DFT results

HISS predicts that chalcopyrite CuAlS2 [I-42d, no. 122] (+1.5% biaxial strain in the (110) plane) has a theoretical energy gap of 3.77 eV. As measured, unstrained CuAlS2 (I-42d) has a band gap of 3.35 eV. r2SCAN meta-GGA predicts that triclinic CuAgAl2S2Se2 [P1, no. 1] has a lowest zone-center optical phonon frequency (negative if imaginary) of 49.63 cm^-1. PET-OMAD-S (machine-learned potential) predicts that trigonal In2AlN3 [P3m1, no. 156] (at 10 GPa) has a V/N of 13.0 Å3/atom. LAK gives trigonal BaCoSiO6 [P312, no. 149] (on the lattice of BaIrSiO6) a magnetic moment per atom of 0.33 μ_B/atom. PET-OMat-S (machine-learned potential) gives Y2ZrAl6 [P6/mmm] an E_f of -0.47 eV/atom. optB88-vdW gives cubic TiCu3S4 [P-43m, no. 215] a V/N of 20.5 Å3/atom. vdW-DF-C09 gives orthorhombic ordered PbSe1.5S0.5 [Fmm2, no. 42] (remark: without LO-TO splitting) a highest phonon wavenumber at q = 0 (without LO–TO splitting) of 338 cm^-1. r2SCAN+D4 predicts that tetragonal Mg6CdZnS8 [P4/mmm, no. 123] has a conduction-band effective mass of 0.20 m0.